Simulation summary

Bi4Ge3O12 (space group No. 139), +1.5% uniaxial deformation along [110]; rev-vdW-DF2; absorption edge at α = 10 μm⁻¹ 3.513 eV; reflectivity at 589 nm 22.31 %; real part of the complex refractive index at 589 nm 2.790; extinction coefficient at 589 nm 0.040; real part of the complex refractive index at 193 nm 2.404; extinction coefficient at 193 nm 1.956 [experiment: unstrained Bi4Ge3O12 (phase not stated): refractive index 2.15 (emission peak 480 nm)]
MgZnSiO4 (space group Cm); HSE; absorption edge at α = 10 μm⁻¹ 5.889 eV; reflectivity at 589 nm 7.284 %; real part of the complex refractive index at 589 nm 1.739; extinction coefficient at 589 nm 0.000; real part of the complex refractive index at 193 nm 1.966; extinction coefficient at 193 nm 0.221
ordered Au2Cd0.5Hg0.5Br4 (space group No. 38), lattice parameters set to Ag4CdHgBr8 values; ωB97X; absorption edge at α = 10 μm⁻¹ 7.938 eV; reflectivity at 589 nm 7.615 %; real part of the complex refractive index at 589 nm 1.762; extinction coefficient at 589 nm 0.000; real part of the complex refractive index at 193 nm 1.992; extinction coefficient at 193 nm 0.000
Ca5B3O9F (space group No. 8), +6.75% shear, axes [100] and [010]; GGA-PBEsol; absorption edge at α = 10 μm⁻¹ 6.151 eV; reflectivity at 589 nm 7.990 %; real part of the complex refractive index at 589 nm 1.788; extinction coefficient at 589 nm 0.000; real part of the complex refractive index at 193 nm 2.377; extinction coefficient at 193 nm 0.271
InAl5P2As4 (space group No. 156), (0001) in-plane biaxial strain of -1.5%; GGA-PBEsol; absorption edge at α = 10 μm⁻¹ 2.535 eV; reflectivity at 589 nm 33.57 %; real part of the complex refractive index at 589 nm 3.751; extinction coefficient at 589 nm 0.113; real part of the complex refractive index at 193 nm 1.220; extinction coefficient at 193 nm 2.663
Sc6TeO12 (space group No. 148); GW (G0W0@PBE); absorption edge at α = 10 μm⁻¹ 6.668 eV; reflectivity at 589 nm 10.89 %; real part of the complex refractive index at 589 nm 1.985; extinction coefficient at 589 nm 0.000; real part of the complex refractive index at 193 nm 2.518; extinction coefficient at 193 nm 0.126
tetragonal BiOBr (space group P4/nmm), -1.5% biaxial strain in the (001) plane; mTASK; absorption edge at α = 10 μm⁻¹ 4.960 eV; reflectivity at 589 nm 14.89 %; real part of the complex refractive index at 589 nm 2.256; extinction coefficient at 589 nm 0.000; real part of the complex refractive index at 193 nm 3.022; extinction coefficient at 193 nm 1.675 [experiment: BiOBr (layered BiOBr, P4/nmm): refractive index 2.2 (nanostructure, at 1550 nm, in the basal plane, spectral ellipsometry)]
Sr2ZrSnO6 (space group No. 123); MS1; absorption edge at α = 10 μm⁻¹ 5.031 eV; reflectivity at 589 nm 11.71 %; real part of the complex refractive index at 589 nm 2.040; extinction coefficient at 589 nm 0.000; real part of the complex refractive index at 193 nm 2.664; extinction coefficient at 193 nm 1.024
kesterite-type Cu2ZnGeS4; TASK; absorption edge at α = 10 μm⁻¹ 2.110 eV; reflectivity at 589 nm 28.46 %; real part of the complex refractive index at 589 nm 3.216; extinction coefficient at 589 nm 0.454; real part of the complex refractive index at 193 nm 2.355; extinction coefficient at 193 nm 1.152 [experiment: refractive index 2.65 (at 886 nm, variable-angle spectroscopic ellipsometry)]
CsClF6 (space group No. 148); MVS; absorption edge at α = 10 μm⁻¹ 3.963 eV; reflectivity at 589 nm 7.884 %; real part of the complex refractive index at 589 nm 1.781; extinction coefficient at 589 nm 0.000; real part of the complex refractive index at 193 nm 1.424; extinction coefficient at 193 nm 0.018
Cu2MoSe4 (space group No. 121), +2.4% shear, axes [100] and [001]; r2SCAN+rVV10; absorption edge at α = 10 μm⁻¹ 1.628 eV; reflectivity at 589 nm 34.45 %; real part of the complex refractive index at 589 nm 3.331; extinction coefficient at 589 nm 1.252; real part of the complex refractive index at 193 nm 1.614; extinction coefficient at 193 nm 0.994
SrZrTeO6 (space group No. 149), P = 3 GPa; HSE; absorption edge at α = 10 μm⁻¹ 5.931 eV; reflectivity at 589 nm 8.271 %; real part of the complex refractive index at 589 nm 1.807; extinction coefficient at 589 nm 0.000; real part of the complex refractive index at 193 nm 2.100; extinction coefficient at 193 nm 0.496
BaPbCu2Se2F2 (space group No. 99); HSE; absorption edge at α = 10 μm⁻¹ 2.372 eV; reflectivity at 589 nm 29.21 %; real part of the complex refractive index at 589 nm 3.352; extinction coefficient at 589 nm 0.038; real part of the complex refractive index at 193 nm 2.330; extinction coefficient at 193 nm 1.937
Sb2TeO6 (space group No. 68); TASK; absorption edge at α = 10 μm⁻¹ 2.924 eV; reflectivity at 589 nm 17.66 %; real part of the complex refractive index at 589 nm 2.450; extinction coefficient at 589 nm 0.000; real part of the complex refractive index at 193 nm 2.650; extinction coefficient at 193 nm 1.468
B8 BaO; TASK; absorption edge at α = 10 μm⁻¹ 5.270 eV; reflectivity at 589 nm 10.06 %; real part of the complex refractive index at 589 nm 1.929; extinction coefficient at 589 nm 0.000; real part of the complex refractive index at 193 nm 2.290; extinction coefficient at 193 nm 0.590 [experiment: BaO (Fm-3m): refractive index 1.98 (at 589.3 nm, 293 K)]
chalcopyrite MgSiAs2; CAM-B3LYP; absorption edge at α = 10 μm⁻¹ 5.448 eV; reflectivity at 589 nm 18.60 %; real part of the complex refractive index at 589 nm 2.517; extinction coefficient at 589 nm 0.000; real part of the complex refractive index at 193 nm 3.461; extinction coefficient at 193 nm 1.582
Tl2ZnF4 (space group No. 139), (001) in-plane biaxial strain of +1%; GGA-PBEsol; absorption edge at α = 10 μm⁻¹ 3.804 eV; reflectivity at 589 nm 12.09 %; real part of the complex refractive index at 589 nm 2.066; extinction coefficient at 589 nm 0.000; real part of the complex refractive index at 193 nm 1.927; extinction coefficient at 193 nm 1.121
CS2 (space group Cmce), at 0.5 GPa; r2SCAN+D3(BJ); absorption edge at α = 10 μm⁻¹ 3.277 eV; reflectivity at 589 nm 18.30 %; real part of the complex refractive index at 589 nm 2.495; extinction coefficient at 589 nm 0.000; real part of the complex refractive index at 193 nm 1.242; extinction coefficient at 193 nm 0.073
cubic Si3N4; GGA-PBEsol; absorption edge at α = 10 μm⁻¹ 5.692 eV; reflectivity at 589 nm 16.62 %; real part of the complex refractive index at 589 nm 2.376; extinction coefficient at 589 nm 0.000; real part of the complex refractive index at 193 nm 3.129; extinction coefficient at 193 nm 0.405 [experiment: Si3N4 (amorphous): refractive index 2.05]
CaSnO2 (space group Pmmn); sX-LDA; absorption edge at α = 10 μm⁻¹ 1.046 eV; reflectivity at 589 nm 7.612 %; real part of the complex refractive index at 589 nm 1.681; extinction coefficient at 589 nm 0.301; real part of the complex refractive index at 193 nm 1.973; extinction coefficient at 193 nm 1.337
RbKCdO2 (space group No. 107); r²SCAN; absorption edge at α = 10 μm⁻¹ 3.197 eV; reflectivity at 589 nm 11.22 %; real part of the complex refractive index at 589 nm 2.008; extinction coefficient at 589 nm 0.003; real part of the complex refractive index at 193 nm 1.294; extinction coefficient at 193 nm 0.541
In2AlPAs2 (space group No. 6), lattice parameters set to In2GaPAs2 values; GGA-PBEsol; absorption edge at α = 10 μm⁻¹ 1.908 eV; reflectivity at 589 nm 40.53 %; real part of the complex refractive index at 589 nm 4.312; extinction coefficient at 589 nm 0.887; real part of the complex refractive index at 193 nm 1.017; extinction coefficient at 193 nm 2.434
BaCdO2 (space group No. 129); mTASK; absorption edge at α = 10 μm⁻¹ 4.103 eV; reflectivity at 589 nm 10.06 %; real part of the complex refractive index at 589 nm 1.929; extinction coefficient at 589 nm 0.000; real part of the complex refractive index at 193 nm 2.151; extinction coefficient at 193 nm 0.433
AgAl3In2Se8 (space group P-4); r²SCAN; absorption edge at α = 10 μm⁻¹ 2.920 eV; reflectivity at 589 nm 21.73 %; real part of the complex refractive index at 589 nm 2.738; extinction coefficient at 589 nm 0.147; real part of the complex refractive index at 193 nm 2.338; extinction coefficient at 193 nm 1.871
rhombohedral PbZrO3 (space group No. 161); GGA-PBEsol; absorption edge at α = 10 μm⁻¹ 3.711 eV; reflectivity at 589 nm 20.78 %; real part of the complex refractive index at 589 nm 2.675; extinction coefficient at 589 nm 0.000; real part of the complex refractive index at 193 nm 2.380; extinction coefficient at 193 nm 2.125 [experiment: PbZrO3 (Pbam): refractive index 2.18 (at 589 nm, middle principal value)]
C5N4 (space group No. 161), (11-20) in-plane biaxial strain of +2%; HSE06+D3; absorption edge at α = 10 μm⁻¹ 7.960 eV; reflectivity at 589 nm 5.223 %; real part of the complex refractive index at 589 nm 1.593; extinction coefficient at 589 nm 0.000; real part of the complex refractive index at 193 nm 1.862; extinction coefficient at 193 nm 0.000
coesite (SiO2) (space group C2/c), +2% biaxial strain in the (100) plane, other dimensions held; HSE; absorption edge at α = 10 μm⁻¹ 9.215 eV; reflectivity at 589 nm 4.494 %; real part of the complex refractive index at 589 nm 1.538; extinction coefficient at 589 nm 0.000; real part of the complex refractive index at 193 nm 1.641; extinction coefficient at 193 nm 0.000 [experiment: unstrained SiO2 (coesite, C2/c): refractive index 1.59 (at 589 nm, mean index)]
CuAu-type CuInS2, (001) in-plane biaxial strain of +0.8%; rMS-RPBEl; absorption edge at α = 10 μm⁻¹ 1.665 eV; reflectivity at 589 nm 24.28 %; real part of the complex refractive index at 589 nm 2.710; extinction coefficient at 589 nm 0.743; real part of the complex refractive index at 193 nm 1.855; extinction coefficient at 193 nm 1.653 [experiment: unstrained CuInS2 (chalcopyrite, I-42d): refractive index 2.6]
LiAgPb2Cl6 (space group No. 146); HSE; absorption edge at α = 10 μm⁻¹ 4.810 eV; reflectivity at 589 nm 12.12 %; real part of the complex refractive index at 589 nm 2.068; extinction coefficient at 589 nm 0.000; real part of the complex refractive index at 193 nm 2.716; extinction coefficient at 193 nm 0.967
LaMoN3 (space group No. 40), lattice parameters set to YMoN3 values; evGW0@r2SCAN; absorption edge at α = 10 μm⁻¹ 3.122 eV; reflectivity at 589 nm 24.70 %; real part of the complex refractive index at 589 nm 2.976; extinction coefficient at 589 nm 0.000; real part of the complex refractive index at 193 nm 2.297; extinction coefficient at 193 nm 1.725
Ga6As3P2Sb (space group No. 8), +2% uniaxial deformation along [001]; LC-ωPBE; absorption edge at α = 10 μm⁻¹ 5.721 eV; reflectivity at 589 nm 20.23 %; real part of the complex refractive index at 589 nm 2.635; extinction coefficient at 589 nm 0.000; real part of the complex refractive index at 193 nm 4.180; extinction coefficient at 193 nm 0.939
AlNbF8 (space group Amm2); HSE06+D3; absorption edge at α = 10 μm⁻¹ 7.984 eV; reflectivity at 589 nm 3.331 %; real part of the complex refractive index at 589 nm 1.446; extinction coefficient at 589 nm 0.000; real part of the complex refractive index at 193 nm 1.612; extinction coefficient at 193 nm 0.001